DFT results

Ga4TeSe2S (space group P3m1), biaxial ε∥ = +1.5%, (0001) plane; PBE+D3(BJ); lattice strain perpendicular to the (0001) planes: -1.083 %
TiAl2 (space group Fm-3m); DFT (PBE); crystallographic density Dx: 2.829 g cm⁻³; average distance from each atom to its closest neighbor: 2.688 angstrom; unit cell dimension a: 6.207 angstrom; Ti-site bond length averaged over the 8 nearest neighbours: 2.688 angstrom; vs lab value: TiAl2 (I41/amd): density = 3.512 g/cm³ (X-ray density)
cubic ZrO2; DFT (PBEsol); bulk modulus K: 255 GPa; vs lab value: ZrO2 (cubic, Fm-3m): bulk modulus = 239 GPa (film, nanostructure, nanocrystalline, 5-10 nm grains, stabilizer-free, derived from indentation, nanoindentation)
Y2Sc2GaN5 (space group R3m), biaxial ε∥ = -1%, (0001) plane; DFT (PBEsol); electron band mass: 0.26 m₀
Ga4NPAs2 (space group P-42m), under 2 GPa; optB88-vdW; cell volume per atom: 19.5 Å3/atom
Fe5Ni (space group Cmmm), under 7.5 GPa; PET-OMat-S (machine-learned potential); cell volume per atom: 10.4 Å3/atom
delafossite CuInO2 (space group R-3m); DFT (PBE); cell volume per atom: 14.3 Å3/atom; vs lab value: volume = 13.60 Å³/atom (diffraction)
SnGeO4 (space group Cmmm), shear strain of +5.4% between the [001] and [010] directions; DFT (PBEsol); E_strain: 7.568 meV/atom; shear stress τ: 4.152 GPa